DFT results

Compound & Space group & System & Method & Result & observed \\
\hline
monoclinic KO3Cl & - & - & LAK & theoretical band gap 6.0 eV & band gap = 8.0 eV (reflection and photoemission yield spectra) \\
K2Ca2AsSb & P4mm & - & PET-OMAD-S (machine-learned potential) & bulk elastic modulus 20 GPa & - \\
Ta & Im-3m & +0.5% biaxial strain in the (001) plane & PET-OMAD-S (machine-learned potential) & cell volume per atom 18 Å³ per atom & unstrained Ta (Im-3m): volume = 18.01 Å³/atom (diffraction) \\
ordered Ge0.9Sn0.1 & Imm2, No. 44 & - & GGA-PBEsol & density 5.337 g cm⁻³; average nearest-neighbor distance 2.477 Å; unit-cell parameter a 4.081 Å; b 20.41 Å; c 5.770 Å; mean bond length between the Sn site and its 4 nearest neighbours 2.612 Å & - \\